* IrAsTe (space group Pmn21): vdW-DF2 (remark: without LO-TO splitting) highest zone-center phonon 224 cm⁻¹
* C6H8N2O2 (space group P2_1/c, No. 14), at p = 1.5 GPa: DD-PBE0 calculated band gap 4.19 eV
* C2N4O4Se3 (space group C2/c, No. 15): r2SCAN+D3(BJ) formation energy 0.35 eV per atom
* Ti3Co3Ge2Si (space group P-62m): SCAN density of states within about 0.2 eV of the Fermi level 0.605 states/eV per atom, spin polarisation near the Fermi level 13.30 %, largest spin moment on one atom 0.499 μB
* Sc4SnC2Se (space group P-6m2, No. 187): DFT (r2SCAN) lattice constant a 3.450 Å, lattice constant c 13.56 Å, density 4.772 g/cm³, mean distance to the nearest neighbour 2.485 Å
* Bi2ScS4I (space group C2/m, No. 12): BLYP (remark: doubtful) electron effective mass 0.90 electron masses
* BaRhPb3 (space group I4mm, No. 107): hybrid DFT (HSE06) (remark: without LO-TO splitting) highest zone-center phonon 169 cm⁻¹
* scheelite CaWO4, biaxial ε∥ = +2%, (100) plane: DFT (r2SCAN) volume 13.4 Å³ per atom; vs experiment: unstrained CaWO4 (I41/a): volume = 13.03 Å³/atom (diffraction)